Computed values

We ran diffusion Monte Carlo on cohesion (with LDA's fixed nodes) on Ag2BiIO6 [R-3, no. 148] and found that its DMC atomization energy per atom is 2.98 eV atom⁻¹. When Bi3O4 [P1, no. 1] is calculated with r2SCAN+rVV10, the calculated VBM–CBM gap is 0.00 eV. We ran DFT (r2SCAN) on ZrMo2N4 [Immm, no. 71] and found that its mass per unit volume is 7.52 g/cm3, its energy relative to competing phases is 149 meV per atom, its cohesive energy E_c is 5.99 eV atom⁻¹ and its D(E_F) is 0.36 per eV per atom. We ran DFT (r2SCAN) on Ni2Al3Si [P4/nmm, no. 129] and found that its K_0 is 134 GPa. When wurtzite manganese monoxide is calculated with r2SCAN+U, the degree of spin polarisation of a current flowing in the best direction is 0.00 %, the largest altermagnetic splitting between spin-up and spin-down bands is 0.00 eV, the average altermagnetic (AM) splitting of opposite-spin bands is 0.000 eV and the E(lowest non-altermagnetic order) − E(lowest altermagnetic order) is -46.0 meV per magnetic atom. When the (001) surface of V2Fe4ZnSi [P4/mmm] is calculated with DFT (r2SCAN), the specific surface energy is 2.43 J m-2. We ran r2SCAN+rVV10 on MgZrSe3 [P21/m, no. 11] and found that its mean atomic volume is 24.1 Å^3/atom. We ran r2SCAN+rVV10 on AuCrSnTe5 [Cm, no. 8] and found that its ΔE_f is -0.22 eV atom⁻¹. We ran DFT (r2SCAN) on ZnPd2SiO5 [P2/m] and found that its mean atomic volume is 12.3 Å^3/atom. Experimentally, CdPo (F-43m) has a volume of 37.01 Å³/atom (diffraction). When cadmium polonide [P42/mnm, no. 136] is calculated with DFT (r2SCAN), the mean atomic volume is 40.5 Å^3/atom. When RuO(PO4) [C2/c, no. 15] is calculated with DFT (r2SCAN), the largest atomic magnetic moment is 1.20 μB, the saturation magnetisation μ_0M_s is 0.00 T and the E(lowest non-FM order) − E(FM) is -194 meV per magnetic atom. We ran DFT (r2SCAN) on the Cu3Co2Se4 (111) surface [P-42m, no. 111] and found that its specific surface energy is 0.39 J m-2.